With HSE06, we obtain for an isolated sheet of niobium rhenium sulfide NbReS4 (remark: doubtful: the gap is so narrow that the bands may be crossed or inverted) a computed smallest direct gap of 0.032 eV.

With SCAN, we obtain for intermetallic Mo12Pt2AgAl in P2/m (-2% biaxial strain in the (010) plane) a density of states within about 0.4 eV of the Fermi level of 0.730 states/eV per atom, an energy relative to the unstrained cell of 20.33 meV/atom and a mean in-plane stress, positive in tension of -11.69 GPa.

With r2SCAN, we obtain for Cd2SeS in Pmn21 (+0.5% biaxial strain in the (001) plane) (remark: doubtful) a hole mass (harmonic mean over directions) of 0.307 m_e.

Calculations on the silver thallium selenide AgTlSe2 in I-42d with PBEsol yield a volume of 28 Å³ per atom. When AgTlSe2 (P-31m) is measured, the volume is 28.01 Å³/atom (diffraction).

With PBE, we obtain for the lanthanum titanium ruthenium oxide LaTiRu2O6 in R3 a density of states within about 0.2 eV of the Fermi level of 0.555 states/eV per atom, a spin polarisation near the Fermi level of -72.28 % and a largest spin moment on one atom of 0.499 μB.

With rev-vdW-DF2, we obtain for Hf4S5SeTe2 in P3m1 a density of 6.950 g/cm³, a mean distance to the nearest neighbour of 2.625 Å, a lattice constant a of 3.599 Å, a lattice constant c of 25.73 Å and a mean distance from the Hf site to its 6 nearest neighbours of 2.665 Å.

Calculations on the magnesium cadmium zinc oxide Mg2CdZnO4 in Pm (+1.6% biaxial strain in the (001) plane, other dimensions held) with MACE-MPA-0 (machine-learned potential) yield an energy relative to the unstrained cell of 4.523 meV/atom and a mean in-plane stress, positive in tension of 3.285 GPa.

With r2SCAN, we obtain for Ge3Si in R3m a formation energy of 0.0 eV per atom.

With MACE-MPA-0 (machine-learned potential), we obtain for the cadmium zinc manganese oxide CdZnMn4O8 in F222 (remark: doubtful) a bulk modulus of 125 GPa.

With PBE, we obtain for the palladium boride Pd5B in I4/mmm (-1.2% uniaxial strain along [110]) a mean transverse strain of 0.410 %.

With AM05, we obtain for intermetallic AuHgSn8 in C222 (remark: doubtful) a density of states at the Fermi level of 0.304 states/eV per atom.

With LDA, we obtain for trizinc diphosphide in Pn-3m a density of states within about 0.2 eV of the Fermi level of 0.150 states/eV per atom.

Calculations on zirconium(IV) chloride in P2/c with PBE+D3(BJ) yield a volume of 27 Å³ per atom. In experiments on ZrCl4 (P2/c), the volume is 27.82 Å³/atom (diffraction).

Calculations on the chromium iron oxide CrFe3O6 in R3 (-2% biaxial strain in the (0001) plane) with PBE yield a volume of 10 Å³ per atom.

Calculations on the hafnium zirconium carbide HfZrC2 in P4/mmm (-0.5% uniaxial strain along [001]) with SevenNet-0 (machine-learned potential) yield a volume of 13 Å³ per atom.

Calculations on intermetallic AgCuAl2 in P2/m (-2.4% biaxial strain in the (001) plane) with EAM (force field) (remark: doubtful: it relaxed to a cell whose proportions differ from the given one's by over 8%; without LO-TO splitting) yield a highest zone-center phonon frequency of 321 cm⁻¹.